Calculated properties

Hf₅SnSb₂ (I4/mcm)
functional: PBEsol
bulk modulus B0: 128 GPa

PdPt₃Ge₂ (Pmc2₁), (010) slab, 15.2 Å thick film
functional: optB88-vdW
electronic DOS in a window of about ±0.2 eV centered on the Fermi energy: 0.293 states/eV per atom

Cu3PS2Se2 (Pmn21), Bi substituting for Se (site 1 of 2), 1 in 8
functional: PBEsol
remark: doubtful: the moment doesn't fit the electron count, so bands are partly filled on this k-mesh
net magnetic moment of the simulation cell (spin only): 0.704 Bohr magnetons
max. atomic spin moment ms: 0.117 Bohr magnetons

HfZr₂S₃Se₃ (R3)
functional: HISS+SOC
computed direct gap Eg,dir: 2.385 eV
harmonic average of the effective mass of holes over crystal directions: 0.329 m_e

CrSnO₂ (R-3m)
functional: MS-PBEl
electronic DOS in a window of about ±0.4 eV centered on the Fermi energy: 0.119 states/eV per atom
spin polarization P close to the Fermi level: 0.33 %
max. atomic spin moment ms: 2.898 Bohr magnetons

Y₆Sb₂AsTe₃ (P-1), neutral vacant Y site (VY) (next to 3 Sb and 3 Te), cell size N_atoms = 36
functional: r²SCAN+SOC
electronic DOS in a window of about ±0.4 eV centered on the Fermi energy: 0.320 states/eV per atom

Nb₆Mo₅Pt (C2/m), neutral Mo-on-Nb antisite (MoNb) (next to 6 Mo, 6 Nb and 2 Pt), 24-atom supercell, elemental reference states
functional: HSE06
remark: doubtful: it includes the strain energy of another functional's geometry
defect formation energy: 0.69 eV

SrNiRuGe2 (F222)
functional: r2SCAN
calculated density: 7.029 g cm⁻³
avg. NN distance rNN: 2.573 angstrom
mean bond length at the Ru site for 4-fold coordination: 2.401 angstrom
mean bond length at the Ni site for 4-fold coordination: 2.401 angstrom

Pt₈Ag (P-31m), (0001) slab, 6.8 Å thick film
functional: MS1
computed band-gap energy: 0.00 eV

K₂B₂Se₇ (P-1)
functional: r2SCAN
cell parameter a: 7.126 angstrom
b-axis length: 8.625 angstrom
c-axis length: 11.25 angstrom

La₄InSnGe₄ (P4/m)
functional: r2SCAN
electronic DOS in a window of about ±0.4 eV centered on the Fermi energy: 0.432 states/eV per atom

V2Pd5Au (I4/mmm)
functional: PBEsol
remark: not the ground state
E_form: -0.20 eV atom⁻¹

IrCoGe₂ (Fm-3m)
functional: HSE06
net magnetization: 0.47 μB/atom

W₂B₃ (Imm2)
functional: HISS
computed band-gap energy: 0.00 eV

WTaMoRu5 (Cm)
functional: PET-OMat-S (machine-learned potential)
transverse sound velocity vt of the polycrystalline aggregate: 2.677 km/s
ΘD (elastic): 363.5 K

Nb₂FeB₂ (P4/mbm)
functional: r²SCAN+rVV10
electronic DOS in a window of about ±0.4 eV centered on the Fermi energy: 0.355 states/eV per atom
spin polarization P close to the Fermi level: 7.87 %
max. atomic spin moment ms: 2.308 Bohr magnetons

Sr2LaRh (R3m)
functional: r²SCAN+SOC
mean atomic volume: 40.7 Å³/atom

TiCo2B4 (Immm), neutral Co vacancy, 35-atom cell, from the pure elements
functional: MS-B86bl
remark: doubtful: it includes the strain energy of another functional's geometry
defect formation energy: 2.56 eV

Ca₄YIn₅ (P4/mmm)
functional: SOGGA
remark: doubtful: it includes the strain energy of another functional's geometry
E_form: -0.49 eV atom⁻¹

PdN₂O₆ (P2₁/c)
functional: v2-sregTM
remark: doubtful
harmonic average of the effective mass of holes over crystal directions: 3.503 m_e

LiBaBi (P4/nmm), (100) slab, 10.0 Å thick film
functional: HISS
EA: 2.24 eV

ZrO₂ (C2/m), (010) slab, 16.3 Å thick film
functional: rigid-ion Morse (force field)
surface energy: 2.39 J m⁻²
experiment: ZrO2 (monoclinic, P21/c): mean surface energy 3.4 J/m² (surface enthalpy, anhydrous surface, averaged over facets, calorimetry on nanoparticles)

Ni₂SiO₄ (Fd-3m)
functional: HSE06
computed widest gap in the density of states around EF: 4.657 eV
computed HOMO-LUMO gap: 4.657 eV
max. atomic spin moment ms: 1.741 Bohr magnetons
experiment: Ni2SiO4 (Pnma): ordered moment 2.08 μB (for Ni, 2 K, neutron powder diffraction)

Zn₆S₅Se (P31m), neutral vacant Zn site (VZn) (site 3 of 3), cell size N_atoms = 36
functional: r2SCAN
computed widest gap in the density of states around EF: 2.670 eV
computed HOMO-LUMO gap: 0.000 eV